Computed values

ordered V2Ga2.5Al0.5 [No. 83]
functional: r2SCAN meta-GGA
atomic volume: 14.4 Å³ per atom

Rb2Y2TeS3 [No. 156]
functional: r2SCAN+rVV10
atomic volume: 29.1 Å³ per atom

MgRuGa [Cmcm]
functional: r2SCAN meta-GGA
atomic volume: 15.7 Å³ per atom

Co5Si [No. 12]
functional: r2SCAN meta-GGA
atomic volume: 10.8 Å³ per atom

Tl2InUTe4 [No. 10]
functional: r2SCAN+rVV10
atomic volume: 34.2 Å³ per atom

RaMnN2 [No. 64]
functional: r2SCAN meta-GGA
atomic volume: 17.1 Å³ per atom

CeIr2Si [I41/amd]
functional: r2SCAN meta-GGA
atomic volume: 18.4 Å³ per atom
experiment: volume 18.33 Å³/atom (293 K, diffraction)

La2Rh2Al3 [C2/m]
functional: r2SCAN meta-GGA
atomic volume: 20.9 Å³ per atom

Cu5SnGe [No. 123]
functional: r2SCAN meta-GGA
atomic volume: 14.3 Å³ per atom

La4In2C [I41/amd]
functional: r2SCAN meta-GGA
atomic volume: 29.1 Å³ per atom

Sc6Zn23Ge [No. 225]
functional: r2SCAN meta-GGA
atomic volume: 15.6 Å³ per atom

Lu2ReC2 [No. 62]
functional: r2SCAN meta-GGA
atomic volume: 15.4 Å³ per atom

LiSr3FeO6 [No. 167]
functional: r2SCAN+U
atomic volume: 12.9 Å³ per atom

Mg4AuZn3 [No. 166]
functional: r2SCAN meta-GGA
atomic volume: 17.3 Å³ per atom

Sr3Zn2Sb4 [No. 12]
functional: r2SCAN+rVV10
atomic volume: 29.6 Å³ per atom

SrYCuSeS2 [No. 63]
functional: r2SCAN meta-GGA
atomic volume: 23.1 Å³ per atom

Tl3YbCl6 [No. 14]
functional: r2SCAN+rVV10
atomic volume: 29.9 Å³ per atom

Na3CdF6 [No. 148]
functional: r2SCAN meta-GGA
atomic volume: 14.5 Å³ per atom

Ta2MoPt [No. 123]
functional: r2SCAN meta-GGA
atomic volume: 16.6 Å³ per atom

Na2ErBiS4 [No. 10]
functional: r2SCAN meta-GGA
atomic volume: 23.0 Å³ per atom

SrAgAl3 [No. 63]
functional: r2SCAN meta-GGA
atomic volume: 21.8 Å³ per atom

TiCrCu4Al2 [No. 123]
functional: r2SCAN meta-GGA
atomic volume: 13.3 Å³ per atom

Zr2FePtBi2 [No. 122]
functional: r2SCAN meta-GGA
atomic volume: 21.4 Å³ per atom

K2SrBr4 [No. 55]
functional: r2SCAN+rVV10
atomic volume: 35.5 Å³ per atom

MnP3 [No. 62]
functional: r2SCAN meta-GGA
atomic volume: 14.7 Å³ per atom

Mg2ScNbN4 [No. 10]
functional: r2SCAN meta-GGA
atomic volume: 10.7 Å³ per atom

SrCuAs [No. 187]
functional: r2SCAN meta-GGA
atomic volume: 22.4 Å³ per atom

Sr2GeI6 [No. 166]
functional: r2SCAN+rVV10
atomic volume: 41.7 Å³ per atom

Tl2BiGaO4 [No. 31]
functional: r2SCAN+rVV10
atomic volume: 18.9 Å³ per atom

Cs3Ho3PuS8 [R-3m]
functional: r2SCAN+rVV10
atomic volume: 30.0 Å³ per atom

CaMgF4 [No. 125]
functional: r2SCAN meta-GGA
atomic volume: 12.2 Å³ per atom

CuMg3O4 [Cmmm]
functional: r2SCAN+U
atomic volume: 9.4 Å³ per atom